Calculated properties

MnRuCu$_3$As in P3m1, No. 156; DFT-r2SCAN; density: 8.85 g/cm³; energy above competing phases: 176 meV/atom; cohesive energy: 4.03 eV/atom; states at Fermi level: 0.45 per eV per atom
CsBe(SO4)F in P213; HSEsol; volume: 15 Å³/atom
InSb in P$\bar{3}$m1, No. 164; r2SCAN+rVV10; shear modulus: 11 GPa; Young's modulus: 29 GPa; vs lab value: InSb (F-43m): shear modulus 22.1 GPa (isotropic average of measured elastic constants); InSb (zincblende, F-43m): Young's modulus 61.9 GPa (isotropic polycrystal average)
Mn$_2$NF in Cmmm, No. 65; DFT-r2SCAN; energy of formation: -1.3 eV/atom
CuGeO$_3$ in Pnma, No. 62; r2SCAN+U; bulk modulus: 106 GPa; vs lab value: CuGeO3 (Pmma): bulk modulus 40 GPa
CoRhBi in Cmcm, no spin; r2SCAN+rVV10; energy of formation: 0.4 eV/atom
SrTi$_3$Au$_5$ in C2/m, No. 12; DFT-r2SCAN; largest atomic moment: 0.65 μB; magnetisation: 0.00 T; size of the spin polarisation at Fermi level: 0.00 %; lead of parallel spins over the best other order: -21 meV per magnetic atom
KMn$_2$AsTe in I4mm, No. 107; r2SCAN+rVV10; energy of formation: -0.7 eV/atom